DFT results

Calculations on Sn6S3Se2Te [P2/m, #10] with PET-OMat-S (machine-learned potential) yield a lowest optical phonon at the zone centre (negative if imaginary) of -93.10 cm⁻¹. With PET-MAD-S 1.6 (machine-learned potential), we obtain for In2Ga2N3Sb [Pm, #6] a volume of 16.4 Å³ per atom. With DFT-PBE, we obtain for an atomically thin sheet of ZrSSe a mean in-plane Young's modulus of the sheet of 66.89 N/m. Calculations on Cr [Im-3m] with DFT-r2SCAN yield an elastic constant C44 of 108.7 GPa, a Poisson's ratio (Hill average) of 0.287, a longitudinal speed of sound in a polycrystal of 7.865 km/s, a transverse speed of sound in a polycrystal of 4.301 km/s and an elastic Debye temperature of 638.3 K. As measured, it has a C44 of 99 GPa (bcc, 298 K), a Poisson's ratio of 0.21 (polycrystal, 295 K), a longitudinal speed of sound of 6608 m/s (293 K), a transverse speed of sound of 3980 m/s, or 3.98 km/s (A2 (bcc), 323 K) and a Debye temperature of 606 K (compiled low-temperature limit). Calculations on the Pd-Cd-Al compound Pd3Cd3Al2 [Pmm2, #25] with PET-OMat-S (machine-learned potential) yield a lowest optical phonon at the zone centre (negative if imaginary) of 17.03 cm⁻¹. Calculations on SnSi5 [P3m1] (+1% biaxial strain in the (0001) plane) with PET-MAD-S 1.6 (machine-learned potential) (remark: without LO-TO splitting) yield a highest zone-center phonon frequency of 492 cm⁻¹. With rev-vdW-DF2, we obtain for WP (tungsten phosphide) [I4_1md, #109] (remark: without LO-TO splitting) a highest zone-center phonon frequency of 446 cm⁻¹. Calculations on ZnCdSn2O6 (zinc cadmium tin oxide) [Cm, #8] with revPBE yield a calculated band gap of 1.16 eV. With PET-OMat-S+D3(BJ) (machine-learned potential), we obtain for CuTe2I [P21/c] (remark: doubtful: it relaxed to a cell whose proportions differ from the given one's by over 8%) a volume of 29.2 Å³ per atom. Experiment gives it a volume of 30.99 Å³/atom (diffraction). With r2SCAN+rVV10, we obtain for KNbO3 [Pm-3m] a shear modulus (Hill average) of 127.6 GPa, a Young's modulus (Hill average) of 315.7 GPa, an elastic constant C11 of 435.8 GPa, an elastic constant C12 of 82.26 GPa and an elastic constant C44 of 102.3 GPa. When it is measured, the C11 is 255 GPa (cubic perovskite), the C12 is 80 GPa (cubic, high-temperature cubic phase) and the C44 is 90 GPa (cubic, high-temperature cubic phase). Calculations on rocksalt TaC with DFT-r2SCAN yield a volume of 11.1 Å³ per atom. In experiments on it, the volume is 11.04 Å³/atom (diffraction). With PET-MAD-S 1.6 (machine-learned potential), we obtain for CsSnBr2I [Amm2, #38] (-1% [001] uniaxial strain) a volume of 42.1 Å³ per atom. With revPBE, we obtain for HfMoN2 (hafnium molybdenum nitride) [P4/nmm, #129] (remark: doubtful: it includes the strain energy of another functional's geometry) a formation energy of -0.74 eV per atom. With LAK, we obtain for TiSnS3Te [P3m1, #156] a calculated band gap of 0.00 eV. Calculations on the Ru-Pt-Ag compound Ru5Pt3Ag2 [Cmmm, #65] (+1.5% [100] uniaxial strain) with DFT-PBE yield a density of states within about 0.2 eV of the Fermi level of 1.460 states/eV per atom, a spin polarisation near the Fermi level of -0.09 %, a largest spin moment on one atom of 0.372 μB, an energy relative to the unstrained cell of 2.257 meV/atom and a uniaxial stress, positive in tension of 3.234 GPa. Calculations on Cu3In2AlO6 (copper indium aluminum oxide) [C2/m, #12] ((001) biaxial strain, ε = +1%) with DFT-PBE yield a calculated smallest direct gap of 1.157 eV. Calculations on TaNbN2 (tantalum niobium nitride) [P3m1, #156] with PET-OMAD-S (machine-learned potential) yield a volume of 12.8 Å³ per atom. With DFT-r2SCAN, we obtain for rock-salt HfC [Fm-3m] (+1.5% uniaxial strain along [001]) a lowest optical phonon at the zone centre (negative if imaginary) of 374.3 cm⁻¹. Calculations on the Fe-Co-Ni compound FeCo4Ni [P3m1, #156] ((0001) biaxial strain, ε = +1%) with DFT-PBEsol yield a density of states within about 0.2 eV of the Fermi level of 0.918 states/eV per atom, a spin polarisation near the Fermi level of -56.61 %, a largest spin moment on one atom of 2.335 μB, an energy relative to the unstrained cell of 2.749 meV/atom and a mean in-plane stress, positive in tension of 4.601 GPa. With DFT-PBE, we obtain for spinel MnCr2O4 a net magnetic moment of 0.14 μB per atom. When it is measured, the saturation moment per atom is 0.176 μB. With MS2, we obtain for SnGeSi4O12 [C2] (-2.4% biaxial strain in the (001) plane, other dimensions held) (remark: doubtful: it includes the strain energy of another functional's geometry) an energy relative to the unstrained cell of 4.290 meV/atom. Calculations on InSc2N3 [P-3m1] with DFT-PBE yield a density of 5.703 g/cm³, a mean distance to the nearest neighbour of 2.270 Å, a lattice constant a of 3.250 Å, a lattice constant c of 7.857 Å and a mean distance from the In site to its 6 nearest neighbours of 2.333 Å. Calculations on InScMn2O6 (indium scandium manganese oxide) [P-3m1, #164] (ferromagnetic configuration) with DFT-PBEsol yield a density of states within about 0.2 eV of the Fermi level of 0.139 states/eV per atom, a spin polarisation near the Fermi level of -31.89 % and a largest spin moment on one atom of 3.330 μB. Calculations on cubic HfO2 [Fm-3m] with PET-OMat-S (machine-learned potential) (remark: without LO-TO splitting) yield a highest zone-center phonon frequency of 569 cm⁻¹. As measured, HfO2 (monoclinic, P21/c) has a highest zone-centre phonon of 774 cm⁻¹ (highest Raman-active mode, Raman spectroscopy).